DFT results

Ti10Ga3Sb3 (space group P-62m) by r2SCAN -> cell volume per atom 18 Å³ per atom
Cr9FeB6 (space group I4/m) by r2SCAN -> cell volume per atom 9 Å³ per atom
Li2Mn3F8 (space group P-1) by r²SCAN+U -> cell volume per atom 12 Å³ per atom
Cu7Si (space group Fm-3m) by r2SCAN -> cell volume per atom 12 Å³ per atom
LiMoO(PO4) (space group P-1) by r²SCAN+U -> cell volume per atom 12 Å³ per atom
MgSe2O5 (space group Pbcn) by r2SCAN -> cell volume per atom 13 Å³ per atom
dhcp La (space group P63/mmc) by r2SCAN -> cell volume per atom 37 Å³ per atom; vs experimental value: volume = 37.42 Å³/atom (diffraction)
Ba3V2O7 (space group I4/mmm) by r2SCAN -> cell volume per atom 14 Å³ per atom
NaAlS2 (space group I-42d) by r2SCAN -> cell volume per atom 23 Å³ per atom
HfSe2S (space group P21/m) by r²SCAN+rVV10 -> cell volume per atom 22 Å³ per atom
TiSnF6 (space group Fm-3m) by r2SCAN -> cell volume per atom 19 Å³ per atom
HfVGe (space group I4/mmm) by r2SCAN -> cell volume per atom 17 Å³ per atom